Simulation summary

K4HgP2 [R-3m] / DFT-PBEsol / mass density: 2.847 g/cc / mean nearest-neighbour (NN) spacing: 2.892 angstrom / a: 5.610 angstrom / lattice parameter c: 26.90 angstrom / mean nearest-neighbour distance of P: 2.389 angstrom; vs experimental value: a = 5.671, c = 26.977 Å (diffraction)
ScSbGe2Se5 [P3m1] / rVV10 / mass density: 5.188 g/cc / mean nearest-neighbour (NN) spacing: 2.774 angstrom / a: 4.021 angstrom / lattice parameter c: 16.15 angstrom / average nearest-neighbor distance around Sc (CN = 6): 2.773 angstrom / average nearest-neighbor distance around Sb (CN = 6): 2.963 angstrom
TiVNb2O8 [C222] / DFT-PBEsol / mass density: 4.740 g/cc / mean nearest-neighbour (NN) spacing: 1.971 angstrom / a: 5.505 angstrom / lattice parameter b: 9.535 angstrom / lattice parameter c: 5.508 angstrom / average nearest-neighbor distance around V (CN = 6): 2.017 angstrom
InPN2O [Cm] / DFT-PBEsol / mass density: 4.763 g/cc / mean nearest-neighbour (NN) spacing: 1.719 angstrom / a: 5.434 angstrom / lattice parameter b: 8.957 angstrom / lattice parameter c: 5.440 angstrom / β angle of the conventional unit cell: 91.87 degrees
Ta3WO8 [C2/m] / DFT-r2SCAN / mass density: 10.24 g/cc / mean nearest-neighbour (NN) spacing: 1.992 angstrom / a: 9.937 angstrom / lattice parameter b: 5.621 angstrom / lattice parameter c: 4.961 angstrom / β angle of the conventional unit cell: 90.14 degrees
Cu4ICl3 [P-43m] / DFT-PBEsol / mass density: 4.971 g/cc / mean nearest-neighbour (NN) spacing: 2.340 angstrom / a: 5.461 angstrom / average nearest-neighbor distance around I (CN = 4): 2.543 angstrom / average nearest-neighbor distance around Cl (CN = 4): 2.311 angstrom
Ta3Pb3SeS5 [P31m] / DFT (LDA) / mass density: 9.150 g/cc / mean nearest-neighbour (NN) spacing: 2.563 angstrom / a: 5.744 angstrom / lattice parameter c: 8.915 angstrom / average nearest-neighbor distance around Se (CN = 3): 2.566 angstrom / average nearest-neighbor distance around S (CN = 3): 2.449 angstrom
ordered Na0.5Li0.5BiO3 [R32] / DFT-r2SCAN / mass density: 7.164 g/cc / mean nearest-neighbour (NN) spacing: 2.077 angstrom / a: 5.569 angstrom / lattice parameter c: 14.08 angstrom / average nearest-neighbor distance around Li (CN = 3): 2.039 angstrom / average nearest-neighbor distance around Na (CN = 3): 2.182 angstrom
In [I4/mmm] / DFT-PBE / mass density: 6.929 g/cc / mean nearest-neighbour (NN) spacing: 3.353 angstrom; vs experimental value: density = 7.3 g/cm³ (face-centred tetragonal, 293.2 K)
AlBP2 [Imm2] / PBE+D3(BJ) / mass density: 2.345 g/cc / mean nearest-neighbour (NN) spacing: 2.059 angstrom / a: 3.305 angstrom / lattice parameter b: 30.02 angstrom / lattice parameter c: 5.696 angstrom / mean nearest-neighbour distance of P: 2.009 angstrom
BeBr2 [Ibam] / r2SCAN+D3(BJ) / mass density: 3.539 g/cc / mean nearest-neighbour (NN) spacing: 2.189 angstrom / a: 5.512 angstrom / lattice parameter b: 10.40 angstrom / lattice parameter c: 5.526 angstrom / average nearest-neighbor distance around Br (CN = 2): 2.189 angstrom; vs experimental value: density = 3.5 g/cm³ (298 K), a = 5.569, b = 10.405, c = 5.543 Å (diffraction, on the paper's own axes)
BaCaTiRuO6 [Pmmm] / DFT (LDA) / mass density: 6.071 g/cc / mean nearest-neighbour (NN) spacing: 2.075 angstrom / a: 3.807 angstrom / lattice parameter b: 5.463 angstrom / lattice parameter c: 5.555 angstrom / average nearest-neighbor distance around Ba (CN = 12): 2.765 angstrom
willemite-II Si3N4 [I-43d] / DFT-PBEsol / mass density: 3.465 g/cc / mean nearest-neighbour (NN) spacing: 1.747 angstrom / a: 6.455 angstrom / average nearest-neighbor distance around Si (CN = 4): 1.747 angstrom; vs experimental value: Si3N4 (phase not stated): density = 3.184 g/cm³
OsRu3P8 [C2/m] / DFT-PBEsol / mass density: 7.145 g/cc / mean nearest-neighbour (NN) spacing: 2.272 angstrom / a: 10.20 angstrom / lattice parameter b: 5.750 angstrom / lattice parameter c: 5.874 angstrom / β angle of the conventional unit cell: 90.03 degrees
In2Sc3AlN6 [Cm] / DFT-PBEsol / mass density: 5.866 g/cc / mean nearest-neighbour (NN) spacing: 2.175 angstrom / a: 10.52 angstrom / lattice parameter b: 3.170 angstrom / lattice parameter c: 8.951 angstrom / β angle of the conventional unit cell: 115.5 degrees
Ge4O2SeTe [Pm] / r2SCAN+rVV10 / mass density: 5.314 g/cc / mean nearest-neighbour (NN) spacing: 2.212 angstrom / a: 4.706 angstrom / lattice parameter b: 3.589 angstrom / lattice parameter c: 9.788 angstrom / β angle of the conventional unit cell: 90.55 degrees
Pb2TiSnO6 [Fm-3m] / DFT-PBE / mass density: 8.512 g/cc / mean nearest-neighbour (NN) spacing: 2.161 angstrom / a: 8.084 angstrom / average nearest-neighbor distance around Pb (CN = 12): 2.858 angstrom
SnGeSb2SeTe4 [Cm] / DFT-r2SCAN / mass density: 5.839 g/cc / mean nearest-neighbour (NN) spacing: 2.819 angstrom / a: 13.69 angstrom / lattice parameter b: 6.120 angstrom / lattice parameter c: 9.736 angstrom / β angle of the conventional unit cell: 134.4 degrees
ordered Sn0.125Si0.875 [C2/m] / DFT-r2SCAN / mass density: 3.017 g/cc / mean nearest-neighbour (NN) spacing: 2.375 angstrom / a: 25.86 angstrom / lattice parameter b: 3.940 angstrom / lattice parameter c: 6.838 angstrom / β angle of the conventional unit cell: 95.10 degrees
ordered In0.5Al0.5 [Pm] / DFT-PBEsol / mass density: 5.541 g/cc / mean nearest-neighbour (NN) spacing: 2.890 angstrom / a: 5.371 angstrom / lattice parameter b: 3.105 angstrom / lattice parameter c: 10.47 angstrom / β angle of the conventional unit cell: 103.4 degrees
CoRh2Ir [Pmm2] / DFT-PBE / mass density: 13.94 g/cc / mean nearest-neighbour (NN) spacing: 2.655 angstrom / a: 2.698 angstrom / lattice parameter b: 4.314 angstrom / lattice parameter c: 4.678 angstrom / average nearest-neighbor distance around Co (CN = 12): 2.677 angstrom
ordered GaTe0.125S0.125Se0.75 [Cm] / r2SCAN+D3(BJ) / mass density: 4.979 g/cc / mean nearest-neighbour (NN) spacing: 2.439 angstrom / a: 32.83 angstrom / lattice parameter b: 3.777 angstrom / lattice parameter c: 6.527 angstrom / β angle of the conventional unit cell: 100.9 degrees
Sc3Y2InAl3N9 [P31m] / DFT-PBEsol / mass density: 5.293 g/cc / mean nearest-neighbour (NN) spacing: 2.169 angstrom / a: 5.456 angstrom / lattice parameter c: 7.722 angstrom / average nearest-neighbor distance around In (CN = 6): 2.329 angstrom / average nearest-neighbor distance around Y (CN = 6): 2.339 angstrom
ThSe2S [Pm] / r2SCAN+D3(BJ) / mass density: 6.241 g/cc / mean nearest-neighbour (NN) spacing: 2.604 angstrom / a: 5.628 angstrom / lattice parameter b: 4.203 angstrom / lattice parameter c: 9.571 angstrom / β angle of the conventional unit cell: 97.31 degrees